PET-OMat-S (machine-learned potential) gives TaNbSi2C4 (P3m1, no. 156) (P3m1 chemical order, 20% hetero-pairs) a formation energy per atom of 0.03 eV atom⁻¹.
r2SCAN meta-GGA gives the tin lead silicide Sn6PbSi3 (Cm, no. 8) a V/N of 30.7 Å³ per atom.
PET-OMat-S (machine-learned potential) gives TiTa2NbO8 (Pmmm) a bulk modulus B0 of 218 GPa.
SCAN predicts that Nb2Cr2CN (P4mm, no. 99) (uniaxially strained by -4.5% along [100], zero transverse strain) has an electronic density of states near the Fermi level (within about 0.2 eV) of 0.343 states/eV per atom.
DFT (PBE) gives Bi2AlGaO6 (R-3) (at 15 GPa) a V/N of 10.7 Å³ per atom.
PBE0@PBE predicts that zirconium disulphide (P21/c, no. 14) has a theoretical Eg of 2.18 eV. Experimentally, ZrS2 (1T octahedral layered, P-3m1) has a band gap of 1.68 eV.
mBJ predicts that lead zirconate titanate 50/50 (P4/mmm, no. 123) has a theoretical smallest valence-to-conduction band gap at the same k-point of 2.962 eV.
HSE06@PBE predicts that a two-dimensional crystal of stannic sulfide has a valence band maximum below the vacuum level of 7.31 eV.
DFT (PBEsol) predicts that the copper indium scandium oxide Cu3In2ScO6 (P-3m1, no. 164) has a min. optical phonon freq. at Γ (imag. as negative) of 26.40 1/cm.
SevenNet-l3i5 (machine-learned potential) predicts that the calcium lanthanum aluminum oxide CaLaAlO4 (I4mm, no. 107) has a min. optical phonon freq. at Γ (imag. as negative) of 122.2 1/cm.
SevenNet-0 (machine-learned potential) gives the Ni-Cu-Sn compound Ni3Cu3Sn2 (Pmm2, no. 25) (+3.6% [001] uniaxial strain) an E_strained − E_unstrained of 3.671 meV/atom and a longitudinal stress in uniaxial tension (+) or compression (−) of 2.293 GPa.
DFT (PBE) predicts that the Co-Al compound Co2Al9 (P21/c, no. 14) has a V/N of 15.1 Å³ per atom.
vdW-DF-cx+U gives VCl2 (C2/m) a largest atomic spin magnetic moment of 2.684 Bohr magnetons.
r2SCAN meta-GGA predicts that WMo2 (P-3m1) (remark: without LO-TO splitting) has a highest-frequency Γ mode without LO–TO splitting of 242 1/cm.
DFT-LDA gives the calcium niobium tin oxide Ca2NbSnO6 (P4/mmm, no. 123) (fixed Sr2NbSnO6 cell) an electronic density of states near the Fermi level (within about 0.2 eV) of 0.313 states/eV per atom.
PW91 gives ZrTiGe2Si2 (F222) an electronic density of states near the Fermi level (within about 0.2 eV) of 0.368 states/eV per atom.
PBE0@PBE gives Cd3Zn3S5Se (Cm, no. 8) ((001) biaxial strain, ε = +1%) a theoretical Eg of 3.05 eV.
DFT-LDA gives manganese disulphide (Fd-3m, no. 227) a magnetic moment of 0.93 μB/atom.
SevenNet-0 (machine-learned potential) gives Ba2F3Cl (R3m, no. 160) (remark: without LO-TO splitting) a highest-frequency Γ mode without LO–TO splitting of 285 1/cm.
DFT (PBE) predicts that Ruddlesden–Popper Ba3Zr2O7 has a formation energy per atom of -3.17 eV atom⁻¹.
PET-OMAD-S+D3(BJ) (machine-learned potential) gives MoSSe (Cm, no. 8) (under 1.5 GPa) a V/N of 17.1 Å³ per atom.
DFT (PBEsol) gives the indium aluminum antimonide In2AlSb3 (C2221, no. 20) a V/N of 32.6 Å³ per atom.
r2SCAN meta-GGA predicts that the hafnium zirconium oxide Hf3ZrO8 (I-42m, no. 121) (remark: doubtful: it includes the strain energy of another functional's geometry) has a formation energy per atom of -3.85 eV atom⁻¹.
r2SCAN meta-GGA predicts that Ga5P4As (R3m, no. 160) has an orientationally averaged effective hole mass (harmonic average) of 0.233 m_e.